RPBE run on trirutile CoSb₂O₆ finished: cell length a = 4.776 Å, unit-cell parameter c = 9.512 Å [expt.: a = 4.64, c = 9.25 Å (trirutile)]
PBE, Reuss's bound, as under hydrostatic pressure run on LaPO₄ (P2₁/c) finished: compression modulus = 98 GPa [expt.: bulk modulus 117 GPa (polycrystal)]
G0W0 from r2SCAN+U run on chalcopyrite MnGeP₂, r2SCAN-optimized structure finished: calculated direct band gap = 2.40 eV
r²SCAN run on Lu₅Si₃ (P6₃/mcm) finished: cell length a = 8.187 Å, unit-cell parameter c = 6.130 Å [expt.: a = 8.21, c = 6.14 Å (Mn5Si3 type)]
rVV10 run on A15 Nb₃Al finished: local spin moment on Nb = 0.00 μB
RPBE run on orthorhombic PdS₂ (remark: it relaxed far from the starting structure) finished: cell length a = 5.531 Å, b-axis length = 5.626 Å, unit-cell parameter c = 11.882 Å [expt.: a = 5.46, b = 5.541, c = 7.531 Å (diffraction, on the paper's own axes)]
RPBE run on CoF₂ (P4₂/mnm) finished: compression modulus = 85 GPa [expt.: bulk modulus 110.41 GPa (rutile, 298 K, adiabatic, Hill average from single-crystal elastic constants, ultrasonic pulse)]
G0W0 from r2SCAN run on CrCl3 (C2/m), on the r2SCAN+U+rVV10 structure finished: calculated band gap E_g = 4.11 eV [expt.: optical gap 3.1 eV (monoclinic layered, optical transmission)]
r²SCAN run on Ca2Ge (Pnma) finished: calculated direct band gap = 0.61 eV
r²SCAN run on L21 Pd₂HfAl finished: longitudinal sound velocity = 4.34 km/s, shear-wave speed = 1.48 km/s, T_D = 197 K [expt.: Debye temperature 177 K (cubic Heusler, calorimetric, heat capacity)]
r2SCAN0 run on xenotime YPO4 (I41/amd) (remark: the highest of several in any direction) finished: longitudinal optical phonon frequency at the Γ point = 1229 cm⁻¹
BEEF-vdW, with its ensemble's spread run on Heusler Rh₂MnGe (Fm3̄m) finished: enthalpy of formation = -0.47 eV per atom
HSE run on LiIO₃ (P6₃) finished: volume per atom = 13.6 Å3/atom [expt.: volume 13.44 Å³/atom (diffraction)]
BLYP run on CaSiN2 (Pbca) finished: cell length a = 5.229 Å, b-axis length = 10.397 Å, unit-cell parameter c = 14.886 Å [expt.: a = 5.123, b = 10.207, c = 14.823 Å (150 K, X-ray diffraction, on the paper's own axes)]
revPBE run on Cu₂MnAl Heusler alloy (Fm3̄m) finished: magnetic moment = 0.89 μB per atom [expt.: saturation moment per atom 1.03 μB (L2_1)]
revPBE+D3 run on perovskite YTiO3 (Pnma) finished: local spin moment on Ti = 0.63 μB [expt.: ordered moment 0.77 μB (powder, for Ti, low temperature, neutron diffraction)]
B3LYP run on BaFeSi4O10 (P4/ncc) finished: cell length a = 7.579 Å, unit-cell parameter c = 16.454 Å [expt.: a = 7.495, c = 16.05 Å (gillespite, X-ray diffraction)]
BLYP run on EuMg₂Sb₂ (P3̄m1) finished: enthalpy of formation = -0.83 eV per atom
B3LYP run on B1 SrSe finished: top Γ-point phonon frequency ν_max with the long-range dipole-dipole (LO-TO) correction = 196 cm⁻¹, longitudinal optical phonon frequency at the Γ point = 196 cm⁻¹ [expt.: zone-centre LO phonon 201 cm⁻¹]
vdW-DF2 run on vysotskite (PdS) finished: cell length a = 6.740 Å, unit-cell parameter c = 6.881 Å [expt.: a = 6.43, c = 6.63 Å (tetragonal)]
PBE0 run on Cu2Sb-type Mn₂Sb finished: cell length a = 4.308 Å, unit-cell parameter c = 6.552 Å [expt.: a = 4.086, c = 6.57 Å (Cu2Sb type)]
r²SCAN run on Al2SiO4(OH)2 (Pnma) finished: enthalpy of formation = -2.62 eV per atom
r2SCAN+D3 run on inverse spinel MgFe₂O₄ (Imma) (remark: D3 may have made this false; the highest polar mode's) finished: long-wavelength transverse optical (TO) phonon frequency = 678 cm⁻¹
r2SCANh run on η-Ti₄Ni₂O finished: compression modulus = 178 GPa
GGA-PBE run on rock-salt SnTe (Fm3̄m) finished: enthalpy of formation = -0.29 eV per atom [expt.: formation enthalpy -15.04 kcal/mol]
SCAN run on CsBi3Se5 (Pnma) finished: volume per atom = 33.0 Å3/atom [expt.: volume 32.86 Å³/atom (293 K, diffraction)]
PBE+D3 run on P-phase NaNbO₃ (Pbcm) finished: calculated band gap E_g = 2.49 eV [expt.: band gap 3.3 eV (perovskite)]
revTPSS run on CsTbCdSe₃ (Cmcm) finished: volume per atom = 31.9 Å3/atom [expt.: volume 31.23 Å³/atom (153 K, diffraction)]
PBE0 run on half-Heusler NbFeSb finished: volume per atom = 16.9 Å3/atom
PBE0 run on LiEuPSe₄ (Ama2), structure relaxed with r2SCAN+rVV10 finished: calculated band gap E_g = 2.10 eV [expt.: band gap 2.0 eV]
optB86b-vdW run on CsCl-type YIr finished: cell length a = 3.406 Å [expt.: a = 3.4 Å (diffraction)]
revTPSS run on B3 BeTe finished: elastic constant C33 = 96.1 GPa, elastic constant C44 = 49.9 GPa, elastic constant C66 = 49.9 GPa